Simulation summary

crystal	space group	system	method	remark	result	measured
TiMoTaC₃	P3m1	-1% uniaxial strain along [0001]	GGA-PBEsol	-	electronic density of states near the Fermi level (within about 0.2 eV) 0.392 states/eV per atom; energy relative to the unstrained structure 1.442 meV/atom; uniaxial stress (+ tensile, − compressive) -4.239 GPa	-
Mn₄PdPt	Amm2	on the lattice of Mn4PdNi	GGA-PBEsol	-	net magnetic moment μ 0.00 μB per atom	-
Mo₃Hf₂Ta₃C₈	P2/m	-	HSE	doubtful: it includes the strain energy of another functional's geometry	formation energy -0.52 eV atom⁻¹	-
GeCl3F3Si	C2/m	-	r2SCAN+D3(BJ)	-	CBM effective mass 0.86 m0	-
Fe₃Pt₂Ni	C2/m	-	r²SCAN	-	volume 13.2 A^3/atom	-
Zr6IrCo	I4/mmm	-	PBEsol+DMFT	-	theoretical E_gap 0.00 eV	-
Co₂NiCuAl₄	Pmm2	-	MACE-MPA-0 (machine-learned potential)	-	volume 12.0 A^3/atom	-
CdI₃	C2	-	HSE	doubtful	CBM effective mass 2.35 m0	-
SrAuSn₃	I4mm	-	SCAN+rVV10	-	electronic density of states near the Fermi level (within about 0.2 eV) 0.264 states/eV per atom	-
Ag₃Sn	P6₃/mmc	-1.6% biaxial strain in the (10-10) plane	r²SCAN	doubtful	electronic density of states near the Fermi level (within about 0.2 eV) 0.259 states/eV per atom	-
PbZn₂O₃	Immm	at 10 GPa	PBEsol+U	-	hole effective mass mh* harmonically averaged over directions 0.576 m0	-
AgInSe₂	R-3m	+3.6% shear strain between [0001] and [11-20]	GGA-PBEsol	-	electronic density of states near the Fermi level (within about 0.2 eV) 0.323 states/eV per atom; mean Fermi velocity ⟨vF⟩ 4.580 10⁵ m/s; energy relative to the unstrained structure 1.186 meV/atom; stress in shear 0.689 GPa	-
zinc-blende SnTe	-	-	HSE	doubtful: it includes the strain energy of another functional's geometry	energy per atom referenced to the I4/mmm structure 241.2 meV/atom	-
AgF2	Immm	-	HSE06+D3(BJ)	-	theoretical E_gap 0.00 eV	AgF2 (alpha-AgF2, Pbca): band gap = 2.2 eV (ceramic, spectroscopic ellipsometry)
TlCuSnTe3	P21/m	-	SOGGA	-	electronic density of states near the Fermi level (within about 0.4 eV) 0.297 states/eV per atom	-
Rh2Co3PtAl2	Pmmm	-	r²SCAN	-	volume 13.1 A^3/atom	-